First-principles data

gaseous MoOF3, name: trifluorooxomolybdenum / PBE0-D3(BJ)//ωB97X-D3(BJ) (remark: not checked against measurements) / vertical ionization energy 9.82 eV / adiabatic ionization energy (AIE) 9.12 eV / E(neutral) − E(anion) with both at the neutral equilibrium geometry 1.43 eV / adiabatic electron affinity (EA_a) 2.26 eV / vertical detachment energy (VDE) of the anion 3.09 eV
free pair of neutral indium and xenon atoms, lowest-energy electronic solution found, vs. two non-interacting atoms / scalar-relativistic ωB97M-V (remark: not checked against measurements) / pair interaction energy at an interatomic distance of 0.35 Å 9599.5 eV / pair interaction energy at an interatomic distance of 0.4 Å 6716.1 eV / pair interaction energy at an interatomic distance of 0.45 Å 4867.5 eV / pair interaction energy at an interatomic distance of 0.5 Å 3604.8 eV / pair interaction energy at an interatomic distance of 0.6 Å 2038.0 eV / pair interaction energy at an interatomic distance of 0.7 Å 1200.7 eV
Cl segregated at the Σ9 (221)[11̄0] symmetric tilt grain boundary in fcc Ir, A = 0.89 nm² per solute / RPBE (remark: only its sign in r2SCAN was checked against measurements) / Rice-Wang change in work of separation per solute atom, solute at its most stable site on either fracture surface (negative if embrittling) -4.84 eV
bare TiN(100), reaction [C5H7O2]* + Ru(EtCp)2 → EtCp* + [C5H7O2]Ru(EtCp)* (Ru(EtCp)2 = bis(ethylcyclopentadienyl)ruthenium) at a full inhibitor layer of acetylacetone (enol) (bound by Hacac → C5H7O2* + ½ H2; 3.4 per nm²), 1.78 nm² cell, gas at 10 Pa / transition-state theory on r2SCAN+rVV10 (remark: not checked against measurements; a structure isn't fully relaxed; a surface atom is drawn up, over an unknown barrier; from a constrained structure, not a true saddle; its electronic state is in doubt; with estimated vibrations) / Arrhenius activation energy Ea with the adsorbed state as initial state, T = 250 °C 7.77 eV / log10 A (s⁻¹), reaction from the adsorbed state, 250 °C 13.5 / base-10 logarithm of the unimolecular rate constant from the adsorbed state in s⁻¹ at 250 °C -61.3 / lg of the reactive collision probability at the surface at 250 °C -74.8
gas-phase dissociative electron attachment e⁻ + InMe → In + CH3⁻ / CCSD(T)//ωB97X-D3(BJ) (remark: not checked against measurements) / 0 K thermochemical limit for the reaction 2.14 eV
gas-phase reaction GeCl3(OMe) → GeHCl3 + HCHO / PBE0-D3(BJ) (remark: not checked against measurements) / 298 K reaction enthalpy 127.5 kJ mol⁻¹ / reaction entropy at 298 K and 1 bar 149 J/(mol K)
(101) surface of α-cristobalite SiO₂ with a single-silanol density of 4.9 nm⁻², etch step (*O)3Si(CF3) + HCl(g) → (*O)3SiCl + CHF3(g) (HCl replacing CF3), lateral cell size: 1.63 nm² / HSE06-D3(BJ)//r2SCAN+rVV10 / E_LUMO of the reacted slab (E_vac = 0, any gas product removed) -1.44 eV
model native oxide of W: a-WO₃, 4.1 OH nm⁻², reaction O-H* + Hf(NMe2)4 → O-Hf(NMe2)3* + HNMe2 (Hf(NMe2)4 = tetrakis(dimethylamido)hafnium) at a full inhibitor layer of trimethoxy(propyl)silane (bound by Si(nPr)(OMe)3 + H* → SiC5H13O2* + CH4O; 2.0 per nm²), less one molecule per cell,, lateral cell area 1.46 nm², under 10 Pa of gas / transition-state theory on optB88-vdW//r2SCAN+rVV10 (remark: not checked against measurements; from a constrained structure, not a true saddle; one patch of a glass that a learned potential made; with estimated vibrations) / Arrhenius activation energy Ea with the adsorbed state as initial state, T = 250 °C 0.54 eV / base-10 logarithm of the unimolecular rate constant from the adsorbed state in s⁻¹ at 250 °C 4.7 / base-10 logarithm of the reverse rate coefficient in s⁻¹ at 250 °C 2.4 / lg of the reactive collision probability at the surface at 250 °C -1.9
gas-phase dissociative ionization e⁻ + CoCl2(py) → CoCl(py)⁺ + Cl + 2 e⁻, py: pyridine / B2GP-PLYP-D3(BJ)//ωB97X-D3(BJ) (remark: not checked against measurements) / 0 K thermochemical limit for the reaction 10.55 eV
gas-phase reaction [BCl2(OiPr)]2 → 2 BCl2(OiPr) / ωB97M(2)//PBE0-D3(BJ) (remark: not checked against measurements) / enthalpy of dissociation at 298 K 42.4 kJ mol⁻¹
thermally activated atomic layer deposition of CoSi on (100)-oriented, Co/Si-terminated CoSi via alternating pulses of Co(tmeda)Cl₂ (first) and Si₂H₆ (second), doses: 10 Pa for 2 s then 100 Pa for 10 s, with 5 s purges, tmeda: tetramethylethylenediamine / a mean-field microkinetic model on optB88-vdW//rev-vdW-DF2 (worse than guessing on published processes) (remark: this model missed its lab check; growth from the precursor alone may be false; the precursor already loosens a ligand as it lands; the model has no sink for the precursor's carbon, so any that stays limits growth; some by-products' volatility is assumed; self-limited growth, off the film's composition) / net per-cycle Co growth at 200 °C 8.7 atoms/nm² / net per-cycle Si growth at 200 °C 18 atoms/nm²
amorphous HfO2 on amorphous SiO2, Si atom (bonded to 4 O at 1.59 to 1.71 Å; 2.1 Å from the defect's centre; 1.6 Å into the amorphous SiO2 from the interface) at an O vacancy (charge +2; 0.3 Å into the amorphous HfO2 from the interface) in a stack / HSE06 (remark: one small model of the interface; includes a wider rearrangement of the stack; atoms move off their sites) / net charge on Si from ground-state IAO population analysis 1.80 e
InGaZnO₄ with an amorphous structure, Ga atom (neighbours O at 1.80, 1.87, 1.87 and 1.89 Å; nearest metal Ga at 3.12 Å; 3.16 Å from the defect) at interstitial H (charge 0; as H on metal; nearest metals Zn at 1.9 Å, In at 2.7 Å, Ga at 2.9 Å, Ga at 3.2 Å and In at 3.2 Å) / HSE06 on r2SCAN geometries (remark: a learned potential made the glass; the structure isn't a minimum in HSE06; this method's Ga and In couplings were 30 to 70% too small in two measured radicals; the isotropic part lacks core polarization; this form is never the stable one in HSE06) / A_iso(⁶⁹Ga) -16.6 MHz / gallium-69 principal hyperfine value of least magnitude -15.6 MHz / ⁶⁹Ga HFC tensor principal value of intermediate magnitude -16.8 MHz / principal ⁶⁹Ga hyperfine coupling constant of largest magnitude -17.4 MHz
NiNbB in Cmcm, #63, c < a < b setting / r²SCAN / lattice parameter along the a axis 3.276 Å / lattice parameter b 13.241 Å / lattice constant c 3.066 Å [observed: a = 3.268, b = 13.45, c = 3.115 Å (diffraction, on the paper's own axes)]
the Σ25 (430)[001] symmetric tilt grain boundary in diamond-cubic C / r²SCAN (remark: not checked against measurements) / W_sep 7.68 J m⁻²
amorphous InZnO_x (In/Zn = 1/5), Zn atom (bonded to 4 O; to 5 O without the defect; 2.54 Å from the defect) at an O vacancy (charge +2; the missing O was bonded to 4 Zn; nearest metals Zn at 2.0 Å, Zn at 2.4 Å, Zn at 2.4 Å, Zn at 2.5 Å and Zn at 3.2 Å) / LAK on r2SCAN geometries (remark: such values missed their lab check; a learned potential made the glass; includes a lasting rearrangement of the glass) / C_Q(⁶⁷Zn) -12.5 MHz